Computed values

orthorhombic elemental iodine was studied in rev-vdW-DF2, where its volume equals 40 Å3/atom. In experiments on it, the volume is 42.63 Å³/atom (diffraction).

VF3 (Pm-3m) (spins 90° spiral) was studied in HSE06 (remark: doubtful: the cells may be in different spin or electronic states, so their differences needn't come from the stated change), where its energy with respect to the calculation started from parallel spins equals -89.48 meV per V atom.